First-principles data

magnesium telluride [#216] by r2SCAN => mean κ<sub>lat</sub> (T = 300 K) 18.48 W/m·K, κ<sub>l</sub>,avg (300 K, no isotope scattering) 19.61 W/m·K
cadmium zinc selenide Cd<sub>2</sub>ZnSe<sub>3</sub> [#119], at 1.5 GPa by r2SCAN => mean κ<sub>lat</sub> (T = 300 K) 4.929 W/m·K, lattice thermal conductivity κ<sub>⊥</sub> (normal to c) at 300 K 5.472 W/m·K, κ<sub>l</sub>,avg (300 K, no isotope scattering) 5.032 W/m·K; vs experimental value: Cd2ZnSe3 (alloy, P63mc) at ambient pressure: thermal conductivity 2.449 W/(m K) (295 K, photopyroelectric diffusivity and effusivity)